DFT results

Compound & Space group & Case & Functional & Remark & Atomic volume [A^3/atom] & experiment \\
\hline
NbZrSi$_4$C$_6$ & Pmm2 & - & MACE-MPA-0 (machine-learned potential) & - & 12.0 & - \\
strontium tin oxide & Imma & uniaxially strained by +1.2% along [010] & GGA-PBEsol & - & 13.4 & unstrained SrSnO3 (Pnma): volume 13.13 Å³/atom (diffraction) \\
rhombohedral Cd₅SSeTe₃ & R3m, No. 160 & - & r²SCAN & - & 31.9 & - \\
β-krypton(II) fluoride & - & at 2 GPa & HSE06+D3 & - & 18.6 & - \\
ZnPdRuCa$_2$ & Imm2 & - & SOGGA11 & - & 22.3 & - \\
La3Ni2O6 & I4/mmm & - & GGA-PBEsol & - & 13.4 & volume 13.83 Å³/atom (298 K, diffraction) \\
Ag$_2$CsBr$_3$ & Cmcm & - & SevenNet-0 (machine-learned potential) & - & 37.8 & - \\
elemental sulfur & R-3m & - & r2SCAN+D3(BJ) & doubtful & 21.5 & S (Fddd): volume 26.15 Å³/atom (293 K, diffraction) \\
Pt$_3$ReY$_2$Si$_4$ & P-4m2 & - & DFT-LDA & - & 16.6 & - \\
Al$_3$Cu$_2$Ni$_2$ & I4mm & - & r²SCAN & - & 12.1 & - \\
Ga$_3$AgCa & I4mm & - & GGA-PBEsol & - & 19.7 & - \\
GeCPb$_6$ & Cmm2 & - & GGA-PBEsol & - & 33.8 & - \\
NiAg2Cu4 & R3m & at 15 GPa & r²SCAN & - & 12.1 & - \\
WTiCN & R3m & - & r²SCAN & - & 10.1 & - \\
YRu2Cd3 & P6/mmm & - & PET-OMat-S (machine-learned potential) & - & 20.5 & - \\
NiCo$_3$Lu$_2$Si$_4$ & Ibam & Ibam ordering, 25% unlike pairs & PET-OMat-S (machine-learned potential) & - & 14.3 & - \\